Formula  Space group  Case  Method  Remark  Result  experimental value
Br1 Cl5 Co1 Ni2  Cm, No. 8  -  vdW-DF2  -  volume 23.2 Å³ per atom  -
Si1 Te2  -  neutral point defect V_{Si} in a sheet, 36-atom cell  PBE  -  height between the outermost atoms 3.386 Å; mean outward shift of the defect site's first shell of neighbours 0.121 Å; largest shift of a host atom 0.121 Å  -
Al4 Ta1 Ti1  Amm2, No. 38  point defect Zn_{Al} (site 4 of 4), 1 in 24  PBEsol  -  substitution energy 0.19 eV  -
Ga1 In1 O3  R3c, No. 161  -  PW91  doubtful: it includes the strain energy of another functional's geometry  energy of mixing from In2O3 and Ga2O3 in the R-3c structure 24.32 meV/atom  -
Cd5 Se1 Te4  Cm, No. 8  -  PBE+D3  -  calculated widest gap near the Fermi level 0.434 eV; calculated gap between filled and empty levels 0.434 eV  Cd5 Se1 Te4 (alloy, F-43m): band gap = 1.43 eV (photoluminescence)
Ga1 In1 S3(11-20) surface  R3c, No. 161  6.4 Å film  PW91  doubtful: it includes the strain energy of another functional's geometry  surface energy 0.36 J/m²  -
Mg1 O6 V2  C2/m, No. 12  neutral point defect v_{V}, 27-atom cell, from the pure elements  PBEsol  doubtful  formation energy 10.98 eV  -
TlF-I  -  -  HSE06@PBE  -  calculated smallest direct gap 3.854 eV  -
Ge1 Ni1  -  (001) thin film, about 12 Å thick, with Al for the outermost Ge  PBE  -  work function 3.93 eV  -
F6 Na1 Rb1 Ti1(110) surface  F-43m, No. 216  12.0 Å film  r2SCAN  doubtful: it includes the strain energy of another functional's geometry  surface energy 0.32 J/m²  -
Ba2 O12 Pb1 Sr1 Ti4  I4/mmm, No. 139  -  PBE+U  doubtful  hole mass (harmonic mean over directions) 1.222 m_e  -
alpha-TiCl3  R-3  -  HSE06  -  largest spin moment on one atom 0.913 μB  -